formula & symmetry & case & theory & remark & result & measured \\
\hline
PbSrTi2O6 & Pmm2 & - & SevenNet-0 (machine-learned potential) & - & lowest zone-center optical phonon frequency (negative if imaginary) 70.50 1/cm & - \\
Ta$_{3}$NbTi$_{2}$C$_{6}$ (tantalum niobium titanium carbide) & Pm, #6 & +0.75% biaxial strain in the (001) plane & SevenNet-l3i5 (machine-learned potential) & - & E$_{strained}$ − E$_{unstrained}$ 1.933 meV atom⁻¹; half-trace of the in-plane stress tensor (compression negative) 3.736 GPa & - \\
ZrWSi2 & Pmmm & - & PBEsol & - & theoretical density 8.728 g/cm3; average nearest-neighbor distance 2.624 Å; cell parameter a 3.476 Å; unit cell dimension b 3.933 Å; lattice parameter c 4.610 Å; average nearest-neighbor distance at the 12-coordinate W site 2.847 Å & - \\
V$_{2}$MoNiSi$_{2}$ (vanadium molybdenum nickel silicide) & R3m, #160 & - & PBEsol & - & theoretical density 6.333 g/cm3; average nearest-neighbor distance 2.417 Å; cell parameter a 4.028 Å; lattice parameter c 17.50 Å; average nearest-neighbor distance at the 8-coordinate Mo site 2.598 Å & - \\
CrFe$_{2}$Co$_{2}$Ni$_{7}$ intermetallic & P-4m2, #115 & - & vdW-DF-cx & - & density of states within about 0.4 eV of the Fermi energy 1.058 states/eV per atom; near-E$_{F}$ spin polarization -16.00 %; maximum site-projected spin moment 2.831 μB & - \\
MgInB$_{2}$C$_{2}$ & Pmm2, #25 & - & LDA & - & density of states within about 0.2 eV of the Fermi energy 0.174 states/eV per atom & - \\
LiCu$_{3}$O$_{2}$ (lithium copper oxide) & R-3m, #166 & - & LDA (VWN) & - & calculated band gap 1.3 eV & - \\
A-La$_{2}$O$_{3}$ & - & -1.6% biaxial strain in the (0001) plane & GW (G₀W₀@PBE) & - & calculated minimum direct energy gap 5.839 eV & La2O3 (C-form, Ia-3): optical gap 5.6 eV (film, onset of strong absorption, UV absorption edge) \\
Ba$_{3}$TaHf$_{2}$O$_{9}$ (barium tantalum hafnium oxide) & P4/mmm, #123 & - & PBE & doubtful & density of states within about 0.4 eV of the Fermi energy 0.148 states/eV per atom & - \\
HgZnS$_{2}$ (mercury zinc sulfide) & P6$_{3}$mc, #186 & - & PBE & - & hole effective mass (harmonic mean over directions) 0.157 mₑ & - \\
W$_{2}$Mo$_{3}$N$_{5}$ (tungsten molybdenum nitride) & P-6m2, #187 & +2.4% uniaxial strain along [0001] & LDA & doubtful: it includes the strain energy of another functional's geometry & E$_{strained}$ − E$_{unstrained}$ 26.64 meV atom⁻¹ & - \\
LaSc$_{2}$RuO$_{6}$ (lanthanum scandium ruthenium oxide) & R3, #146 & +6.75% shear strain between [0001] and [1-100] & PBE & - & magnetization M 0.1 Bohr magnetons per atom & - \\
GeSi15 & Amm2 & -1.6% biaxial strain in the (010) plane & GFN1-xTB (tight binding) & - & E$_{strained}$ − E$_{unstrained}$ 6.127 meV atom⁻¹; half-trace of the in-plane stress tensor (compression negative) -2.798 GPa & - \\
K$_{2}$NiO$_{2}$ (potassium nickel oxide) & I4/mmm, #139 & - & MACE-MPA-0 (machine-learned potential) & - & VRH shear modulus G 20.80 GPa; Young's modulus (Voigt–Reuss–Hill average) 52.58 GPa; elastic stiffness coefficient c$_{11}$ 49.35 GPa; elastic stiffness coefficient c$_{12}$ 26.00 GPa; elastic stiffness coefficient c$_{13}$ 21.12 GPa; elastic stiffness coefficient c$_{33}$ 115.5 GPa & - \\
HfZrGe$_{2}$O$_{8}$ & I-4, #82 & +1% uniaxial strain along [110] & PBE & - & cell volume per atom 11 Å³ per atom & - \\
defect chalcopyrite CdIn2Te4 & I-4 & - & r²SCAN & - & calculated minimum direct energy gap 1.331 eV & smallest direct gap 1.25 eV \\
CoNi$_{4}$Al$_{7}$ intermetallic & P2/m, #10 & at 4 GPa & PBEsol & - & cell volume per atom 14 Å³ per atom & - \\
ScAlN$_{2}$ (scandium aluminum nitride) & R-3m, #166 & - & BLYP & - & calculated band gap 0.9 eV & - \\
MgZn$_{2}$O$_{3}$ (magnesium zinc oxide) & P3m1, #156 & at 8 GPa & GW (G₀W₀@PBE) & - & calculated band gap 2.9 eV & MgZn2O3 (alloy, P63mc): band gap 3.99 eV (film, optical transmission) \\
FeCoNi intermetallic & I4mm, #107 & -1% biaxial strain in the (100) plane & LDA & - & magnetization M 1.5 Bohr magnetons per atom & unstrained Fe0.3333Co0.3333Ni0.3333 (alloy, Fm-3m): saturation moment per atom 1.7 μB (5 K, SQUID magnetometry) \\
Ca$_{2}$V$_{2}$O$_{7}$ (calcium vanadium oxide) & P-1, #2 & - & PBE+U & - & magnetization M 0.0 Bohr magnetons per atom & - \\
SrFeCO$_{2}$ & P4/mmm, #123 & -3% uniaxial strain along [001] & PBEsol & doubtful & E$_{strained}$ − E$_{unstrained}$ 14.26 meV atom⁻¹ & - \\
WMo$_{3}$S$_{3}$Se$_{5}$ & P3m1, #156 & +0.8% biaxial strain in the (0001) plane & PBE+D3(BJ) & - & cell volume per atom 19 Å³ per atom & - \\
cubic PbHfO$_{3}$ & - & - & HSE06 & - & calculated minimum direct energy gap 3.509 eV & PbHfO3 (perovskite, Pbam): band gap 3.4 eV (optical measurement) \\
CaCd$_{2}$P$_{2}$ (calcium cadmium phosphide) & P-3m1, #164 & on the lattice of CaCd2As2 & r²SCAN & without LO-TO splitting & ω$_{max}$(Γ) 235 1/cm & - \\
NbW2MoSe8 & Pmm2 & -1.5% biaxial strain in the (010) plane & r²SCAN+D3(BJ) & - & E$_{strained}$ − E$_{unstrained}$ 6.947 meV atom⁻¹; half-trace of the in-plane stress tensor (compression negative) -3.629 GPa & - \\
SrPb intermetallic & Cmcm, #63 & +2% uniaxial strain along [100], other dimensions held & MACE-MPA-0 (machine-learned potential) & - & E$_{strained}$ − E$_{unstrained}$ 2.420 meV atom⁻¹; σ$_{uniaxial}$ (tensile > 0) 1.034 GPa & - \\
Bi$_{2}$Te$_{3}$ (bismuth telluride) & R-3m, #166 & - & PBE+D3(BJ) & - & K$_{0}$ 38 GPa & bulk modulus 32.5 GPa (alpha, rhombohedral tetradymite) \\
Al$_{6}$P$_{5}$As & P3m1, #156 & +2% biaxial strain in the (0001) plane & GFN1-xTB (tight binding) & - & cell volume per atom 22 Å³ per atom & - \\
MgZnO$_{2}$ (magnesium zinc oxide) & P3m1, #156 & - & GW (G₀W₀@PBE) & - & calculated band gap 3.6 eV & Mg0.5Zn0.5O (alloy): band gap 4.5 eV (film) \\
WRe2SnTe8 & Pm & - & LDA & - & density of states within about 0.4 eV of the Fermi energy 0.632 states/eV per atom & - \\
GaAl$_{2}$P$_{3}$ (gallium aluminum phosphide) & Cm, #8 & +4.5% uniaxial strain along [001], other dimensions held & GFN1-xTB (tight binding) & - & E$_{strained}$ − E$_{unstrained}$ 18.21 meV atom⁻¹; σ$_{uniaxial}$ (tensile > 0) 5.664 GPa & - \\